Simulation summary

Q: What does r2SCAN meta-GGA give for La31 Sb1 [Pm-3m]?
A: The net magnetization is 0.00 Bohr magnetons per atom.

Task: estimate the r2SCAN meta-GGA result for Ag2 Na3 Sr9 [P-3m1].
Answer: net magnetization 0.00 Bohr magnetons per atom

Q: What does r2SCAN meta-GGA give for Ru5 Sc6 Sn1 [Immm]?
A: The net magnetization is 0.00 Bohr magnetons per atom.

Task: estimate the r²SCAN+rVV10 result for Ge2 O7 Sr3 [P21/m].
Answer: incompressibility 49 GPa

Q: What does HSE06 hybrid DFT give for Dy1 O1 P1 Zn1 [R-3m] (remark: 4f levels left out)?
A: The calculated band-gap energy is 1.96 eV.

Task: estimate the r2SCAN meta-GGA result for Al1 Ca1 Ga1 Se4 [P4/nbm].
Answer: r2SCAN electronic dielectric constant 5.80

Q: What does r2SCAN meta-GGA give for H in an interstitial position in C3 Ta1 Zr2 [I4/mmm]?
A: The ΔM_tot of the cell on adding one H atom is 0.00 Bohr magnetons.

Q: What does r2SCAN meta-GGA give for Au1 Li1 S1 [Fddd]?
A: The mean atomic volume is 19.1 Å³ per atom.
In the lab, it shows a volume of 18.69 Å³/atom (153 K, diffraction).

Task: estimate the r2SCAN meta-GGA result for Co1 Ta1 Te3 [P21/m] (remark: the magnetic order is undecided).
Answer: net magnetization 0.00 Bohr magnetons per atom

Q: What does r2SCAN meta-GGA give for V4W5Mo2 [C2/m]?
A: The shear modulus of elasticity is 100 GPa and the E is 268 GPa.

Q: What does the study of doping limits (r²SCAN+rVV10, against HSE06's band edges) give for InSb2S4I [C2/m]?
A: The VBM-referenced Fermi energy at the hole-doping limit is 0.80 eV and the n-type doping limit below the conduction band minimum is 0.53 eV.

Q: What does r2SCAN meta-GGA give for the (-121) surface plane of N9 Sc1 Ti9 [P-1]?
A: The vacuum work function is 2.70 eV.